Task: estimate the r2SCAN result for Zn7S3Se4 (space group Imm2) (-0.5% biaxial strain in the (001) plane).
Answer: V/N 21.2 Å³/atom

Q: What does r2SCAN+rVV10 give for Ca2NiO3F (space group P4/nmm)?
A: The V/N is 11.7 Å³/atom.

Task: estimate the r2SCAN result for orthorhombic Ir3CuZn4 (space group Cmcm).
Answer: V/N 13.4 Å³/atom

Q: What does PET-OMAD-S (machine-learned potential) give for hexagonal SrAuAs (space group P-6m2) ((0001) plane strained biaxially by +2.4%)?
A: The V/N is 25.1 Å³/atom.

Q: What does r2SCAN give for monoclinic Hf5Fe (space group C2/m) (uniaxial strain ε = +1.5% along [001])?
A: The V/N is 20.0 Å³/atom.

Task: estimate the PBEsol result for tetragonal LaCr12 (space group I4/mmm).
Answer: V/N 13.0 Å³/atom

Task: estimate the LDA result for Pb2CdS3 (space group I4/mmm).
Answer: V/N 23.1 Å³/atom

Q: What does SOGGA11 give for monoclinic CoPt3 (space group C2/m) (parallel spins)?
A: The V/N is 14.4 Å³/atom.
Experimentally, CoPt3 (Pm-3m) has a volume of 14.06 Å³/atom (diffraction).

Task: estimate the vdW-DF3-opt2 result for orthorhombic Ba2Pd3O5 (space group Cmmm).
Answer: V/N 16.1 Å³/atom

Task: estimate the GFN1-xTB (tight binding) result for monoclinic B4N2PSb (space group Cm).
Answer: V/N 10.8 Å³/atom

Q: What does r2SCAN give for rhombohedral Ti3N2 (space group R-3c)?
A: The V/N is 11.2 Å³/atom.

Task: estimate the PBEsol result for tetragonal Ru4CoPt3Al8 (space group I4/mmm).
Answer: V/N 13.2 Å³/atom

Task: estimate the rev-vdW-DF2 result for Hf2STe3 (space group P-3m1).
Answer: V/N 28.5 Å³/atom

Q: What does PET-OMAD-S (machine-learned potential) give for Ti2GaC MAX phase (space group P63/mmc) (uniaxial strain ε = +2.4% along [0001])?
A: The V/N is 13.6 Å³/atom.

Q: What does PBEsol give for L21 MnPd2In?
A: The V/N is 15.7 Å³/atom.

Task: estimate the PET-OMat-S (machine-learned potential) result for hexagonal BaSn (space group P63/mmc).
Answer: V/N 44.5 Å³/atom
Experiment gives BaSn (Cmcm) a volume of 38.53 Å³/atom (diffraction).

Q: What does PET-OMAD-S (machine-learned potential) give for rhombohedral YSc2Ga2N5 (space group R3m)?
A: The V/N is 11.0 Å³/atom.

Task: estimate the PBEsol result for cubic BaPbTaNbO6 (space group F-43m).
Answer: V/N 13.4 Å³/atom

Task: estimate the PBEsol result for orthorhombic K2Li4SbAs (space group Pmm2) ((001) plane strained biaxially by +0.75%).
Answer: V/N 25.2 Å³/atom

Q: What does MS-B86bl give for tetragonal Ti3Cu4 (space group I4/mmm)?
A: The V/N is 13.8 Å³/atom.
As measured, Ti3Cu4 (I4/mmm) has a volume of 13.86 Å³/atom (diffraction).

Task: estimate the HISS result for tetragonal La2MnCo3P4 (space group P-4m2).
Answer: V/N 14.7 Å³/atom

Q: What does r2SCAN+D3(BJ) give for NbMo3Se6Te2 (space group Cm)?
A: The V/N is 22.1 Å³/atom.

Q: What does PBEsol give for monoclinic Sn2BiAsSe2S3 (space group Cm)?
A: The V/N is 25.2 Å³/atom.

Q: What does EAM (force field) give for Pt3Pd5 (space group I-4m2)?
A: The V/N is 14.7 Å³/atom.